compound & space group & case & functional & remark & result & experiment \\
\hline
BaSrTi2O6 & Fm-3m & - & rSCAN & doubtful: it includes the strain energy of another functional's geometry & energy relative to the Pmm2 order 7.750 meV/atom & - \\
CdZnTe2 & P-4m2 & -1.5% [100] uniaxial strain, lateral dimensions fixed & MACE-MPA-0 (machine-learned potential) & - & lowest optical phonon at the zone centre (negative if imaginary) 38.23 cm⁻¹ & - \\
ScBN2 & Cm & cell parameters taken from AlBN2 & rev-vdW-DF2 & - & mean distance to the nearest neighbour 1.659 Å; mean distance from the Sc site to its first shell of neighbours 2.148 Å & - \\
Zr2N2O & I4/mmm & - & SevenNet-0 (machine-learned potential) & - & bulk modulus 132 GPa & - \\
Mg3Zn2CdS3Se3 & P31m & - & PET-OMAD-S (machine-learned potential) & - & formation energy -1.02 eV per atom & - \\
YAlO3 & I4/mcm & - & PBEsol & - & mean electron effective mass 0.62 electron masses & - \\
rock-salt SnSe & Fm-3m & - & r2SCAN & - & volume 27.2 Å³ per atom & volume = 27.27 Å³/atom (diffraction) \\
SnSi4C5 & P3m1 & at 3 GPa & r2SCAN & - & calculated smallest direct gap 2.593 eV & - \\
SnSi3CGe3 & Cm & biaxially strained by +3% in the (001) plane & PBE & - & energy relative to the unstrained cell 17.60 meV/atom; mean in-plane stress, positive in tension 4.426 GPa & - \\
Mg6CdZnSe8 & Cmmm & - & CHGNet 0.3.0 (machine-learned potential) & - & volume 21.0 Å³ per atom & - \\
Ta2Si3Ge & Amm2 & - & SCAN & - & density of states within about 0.2 eV of the Fermi level 0.269 states/eV per atom & - \\
Se & Pmma & biaxially strained by +2.4% in the (100) plane & vdW-DF2 & - & volume 27.4 Å³ per atom & unstrained Se (P21/c): volume = 29.81 Å³/atom (299 K, diffraction) \\
Cr2FeRuN & P4/mmm & at 3 GPa & PBE & - & density of states within about 0.2 eV of the Fermi level 1.246 states/eV per atom & - \\
NaPO3 & R-3c & +3% biaxial strain in the (0001) plane & SevenNet-0 (machine-learned potential) & - & energy relative to the unstrained cell 4.650 meV/atom; mean in-plane stress, positive in tension 1.644 GPa & - \\
TaSe2 & P63/mmc & at 2 GPa & r2SCAN+rVV10 & - & volume 21.6 Å³ per atom & TaSe2 (P63/mmc) at ambient pressure: volume = 21.58 Å³/atom (diffraction) \\
LaScSi2O7 & C2 & - & PBE & doubtful & mean electron effective mass 2.54 electron masses & - \\
AgPbAlAs2 & Pmmm & - & PET-OMat-S (machine-learned potential) & - & lowest optical phonon at the zone centre (negative if imaginary) -30.39 cm⁻¹ & - \\
RuCo7 & Amm2 & -1% uniaxial strain along [010] & SevenNet-l3i5 (machine-learned potential) & - & volume 11.3 Å³ per atom & - \\
NiFe & C2/m & (100)-plane biaxial strain: +1.5%, cell clamped out of plane & LDA & - & density of states within about 0.2 eV of the Fermi level 0.911 states/eV per atom; mean Fermi velocity 2.931 10⁵ m/s; spin polarisation near the Fermi level -63.13 %; largest spin moment on one atom 2.667 μB & unstrained Fe0.5Ni0.5 (alloy, Fm-3m): ordered moment = 2.54 μB (single crystal, for Fe, 300 K, disordered, neutron scattering) \\
Nb4CN3 & Cmmm & +2.25% shear strain between [001] and [010] & SevenNet-0 (machine-learned potential) & - & energy relative to the unstrained cell 0.835 meV/atom; shear stress 1.065 GPa & - \\
GaSbO4 & P3121 & cell parameters taken from GaAsO4 & PBE0@PBE & - & calculated band gap 4.39 eV & - \\
In6P5As & Cm & - & GFN1-xTB (tight binding) & - & elastic Debye temperature 249.2 K & - \\
MnP-type IrSi & Pnma & - & PET-OMAD-S (machine-learned potential) & - & volume 14.0 Å³ per atom & volume = 13.99 Å³/atom (diffraction) \\
Nb2O5 & P2/m & - & PBEsol & - & energy relative to the Cmmm structure -0.32 meV/atom & - \\
Zr8CN7 & C2/m & +1.2% uniaxial strain along [100] & PET-MAD-S 1.6 (machine-learned potential) & - & volume 12.3 Å³ per atom & - \\
HfTa4C5 & Immm & +0.5% uniaxial strain along [001] & PBE & - & density of states within about 0.2 eV of the Fermi level 0.273 states/eV per atom; energy relative to the unstrained cell 0.357 meV/atom; uniaxial stress, positive in tension 2.365 GPa & - \\
Cd5Zn3S7Se & R3m & - & LAK & - & hole mass (harmonic mean over directions) 0.483 m_e & - \\
HfRhGe & P-62m & at 4 GPa & SCAN & - & calculated band gap 0.00 eV & - \\
wurtzite SiGe & P63mc & +2.4% [11-20] uniaxial strain, lateral dimensions fixed & HSE06 & - & calculated band gap 0.76 eV & Si0.5Ge0.5 (alloy, amorphous): optical gap = 1.43 eV (film, hydrogenated a-Si,Ge:H, about 50 at.% Ge, magnetron sputtered, Tauc plot) \\
In2PAs & P-4m2 & - & PBE & doubtful & shear modulus (Hill average) 25.08 GPa; Young's modulus (Hill average) 65.08 GPa; elastic constant C11 89.81 GPa; elastic constant C12 29.52 GPa; elastic constant C13 41.41 GPa; elastic constant C33 77.38 GPa & - \\
Y3In2Al3N8 & Cm & - & PBEsol & - & density 6.096 g/cm³; mean distance to the nearest neighbour 2.171 Å; lattice constant a 21.05 Å; lattice constant b 3.204 Å; lattice constant c 5.597 Å; β of the conventional cell 95.79 ° & - \\
hcp Co & P63/mmc & +1% axial strain in the [0001] direction & PBEsol & - & calculated band gap 0.00 eV & unstrained Co (P63/mmc): band gap = 0 eV (a metal, no gap) \\